* NiO [I4/m, no. 87]: BEEF-vdW atomic volume 11.1 Å³ per atom [lab value: NiO (Fm-3m): volume = 9.08 Å³/atom (diffraction)]
* HfSn₃O₈ [Cmmm, no. 65], (100)-plane biaxial strain: -1.5%: PBEsol atomic volume 12.0 Å³ per atom